First-principles data

When CoPt3Pd4 [C2/m] is calculated with r2SCAN, the volume per atom is 14.7 Å3/atom.
We ran BLYP+D3(BJ) on CsCuC2 [P42/mmc] and found that its enthalpy of formation is 0.20 eV atom⁻¹.
When Ti2Ru [P-3m1] is calculated with PBEsol, the speed of sound (shear waves, polycrystal) is 2.905 km/s and the elastic Debye temperature θ$_{D}$ is 396.5 K.
We ran r2SCAN+D3(BJ)-ATM on Rh$_{3}$Cu$_{2}$Ag$_{2}$ [No. 63] and found that its DOS within ~0.4 eV of E$_{F}$ is 0.816 states/eV per atom, its spin polarization P close to the Fermi level is -15.61 % and its maximum local spin moment is 0.712 μ_B.
When C12H12Br4CuN2 [P-1] (-0.8% biaxial strain in the (100) plane) is calculated with HSE06+D3(BJ), the volume per atom is 12.0 Å3/atom. As measured, unstrained C12H12Br4CuN2 (P-1) has a volume of 12.62 Å³/atom (120 K, diffraction).
When Ba$_{2}$BiCl [No. 166] is calculated with PBEsol, the effective mass of electrons is 0.37 m0.
When Ti$_{2}$MnFeIr$_{2}$Al$_{2}$ [No. 115] is calculated with PBEsol+SOC, the total magnetic moment per atom is 0.11 μ_B/atom.
When Ir$_{4}$NiCu [No. 156] is calculated with SCAN, the DOS within ~0.2 eV of E$_{F}$ is 1.136 states/eV per atom.
When TiWAl$_{10}$ [No. 149] (+0.5% biaxial strain in the (0001) plane) is calculated with SCAN+rVV10, the DOS within ~0.4 eV of E$_{F}$ is 0.350 states/eV per atom and the spin polarization P close to the Fermi level is -30.30 %.
We ran HSE06 on In$_{3}$GaAl$_{2}$N$_{6}$ [No. 1] (remark: doubtful: it includes the strain energy of another functional's geometry) and found that its energy relative to the Pm ordering with 50% unlike pairs is -0.532 meV per atom.
When Rb$_{3}$TcO$_{4}$ [No. 121] (+1% uniaxial strain along [100]) is calculated with mBJ, the effective mass of electrons is 3.33 m0.
We ran PBEsol on MoNiAg$_{2}$Al$_{6}$ [No. 38] and found that its enthalpy of formation is -0.14 eV atom⁻¹.
We ran PET-OMAD-S (machine-learned potential) on BeCu2SiS4 [Aem2] and found that its enthalpy of formation is -0.66 eV atom⁻¹.
When C$_{18}$H$_{12}$N$_{2}$S$_{2}$ [No. 5] is calculated with HSE06+D3(BJ), the calculated minimum direct energy gap is 3.839 eV and the m$_{h}$* (harmonic average over directions) is 2.367 m0.
When ZrScAg$_{8}$ [No. 12] is calculated with PET-MAD-S 1.6 (machine-learned potential), the volume per atom is 18.2 Å3/atom.
When AgCuZnSiSe$_{4}$ [No. 82] is calculated with HSE06, the calculated minimum direct energy gap is 1.468 eV and the 50th-percentile optical transition energy is 6.061 eV.
We ran r2SCAN+rVV10 on PtMo$_{2}$Se$_{2}$Te$_{4}$ [No. 187] (-2% biaxial strain in the (0001) plane) and found that its volume per atom is 24.7 Å3/atom.
We ran PET-OMat-S (machine-learned potential) on Pt$_{5}$GaAs [No. 123] and found that its elastic modulus C$_{44}$ is 62.94 GPa, its Poisson's ratio from the Hill-averaged bulk and shear moduli is 0.354, its longitudinal acoustic velocity (polycrystalline average) is 4.072 km/s, its speed of sound (shear waves, polycrystal) is 1.934 km/s and its elastic Debye temperature θ$_{D}$ is 256.3 K.
When Si [P43212] is calculated with r2SCAN, the elastic Debye temperature θ$_{D}$ is 649.2 K. Experimentally, Si (phase not stated) has a Debye temperature of 645 K (low temperature limit).
When Ge$_{2}$Pb$_{3}$ZnO$_{6}$ [No. 99] is calculated with r2SCAN+rVV10, the m$_{h}$* (harmonic average over directions) is 0.877 m0.
When Cd6S5Se [R3m] is calculated with PET-OMAD-S (machine-learned potential), the elastic modulus C$_{44}$ is 13.72 GPa, the Poisson's ratio from the Hill-averaged bulk and shear moduli is 0.374, the longitudinal acoustic velocity (polycrystalline average) is 4.005 km/s, the speed of sound (shear waves, polycrystal) is 1.798 km/s and the elastic Debye temperature θ$_{D}$ is 205.8 K.
When CoPt5 [C2/m] (at 16 GPa) is calculated with AM05, the calculated band gap E$_{g}$ is 0.00 eV.
When K$_{2}$PdTe$_{2}$ [No. 36] is calculated with r2SCAN, the absorption edge at α = 10 μm⁻¹ is 1.650 eV, the RI at 589 nm is 2.413, the RI at 193 nm is 1.491 and the absorption index k at 193 nm is 1.307.
We ran TM on TaMoFe$_{4}$ [No. 164] (+2.4% biaxial strain in the (0001) plane) and found that its DOS within ~0.4 eV of E$_{F}$ is 1.202 states/eV per atom, its spin polarization P close to the Fermi level is -5.78 % and its maximum local spin moment is 1.434 μ_B.